Calculated properties

With r2SCAN+rVV10, we obtain for monoclinic Co2SbAsO2 (P2_1) a volume per atom of 12.4 Å³ per atom.

With PBEsol, we obtain for orthorhombic BaMg2Au (Cmcm) a volume per atom of 27.1 Å³ per atom.

Calculations on chalcopyrite ZnGeAs2 (I-42d) (-3% uniaxial strain along [100]) with HSE06 yield a volume per atom of 22.5 Å³ per atom. In the lab, unstrained ZnGeAs2 (I-42d) shows a volume of 22.40 Å³/atom (diffraction).

With BEEF-vdW, we obtain for orthorhombic CoGaAl2 (Cmcm) a volume per atom of 14.3 Å³ per atom.

With MACE-MPA-0 (machine-learned potential), we obtain for hexagonal Sc2S (P6_3mc) a volume per atom of 20.8 Å³ per atom.

Calculations on cubic HfIr7 (Fm-3m) with rVV10 yield a volume per atom of 15.4 Å³ per atom.

With HSE06+D3(BJ), we obtain for 1T-tin(IV) sulfide (uniaxial [11-20] strain of +0.8%) a volume per atom of 21.8 Å³ per atom.

Calculations on SrLa2Se4 (Fd-3m) with r²SCAN yield a volume per atom of 36.2 Å³ per atom.